## Sm₃Ni₆Ga₂ (Im3̄m, no. 229)
r2SCAN meta-GGA results
volume: 16.2 Å³/atom
measured: volume 16.45 Å³/atom (diffraction)

## Ta₈Pt (Fmmm, no. 69)
r2SCAN meta-GGA results
reflectance (450 nm): 54 %
reflectance (550 nm): 63 %
reflectance (633 nm): 63 %
reflectance (650 nm): 64 %

## C₁₆H₁₄MnN₃O₄ (P1̄, no. 2)
r2SCAN+rVV10 shifted to the HSE06 gap results
refractive index at 589 nm (at 30° from a): 1.74
refractive index at 589 nm (at 16° from c): 1.93
refractive index at 589 nm (at 36° from b): 2.06

## Tl3Pb2PaS6 (C2/m)
r2SCAN+rVV10 results
mean Bader charge (Tl): 0.61 e
mean Bader charge (Pb): 1.08 e
mean Bader charge (Pa): 2.30 e
mean Bader charge (S): -1.05 e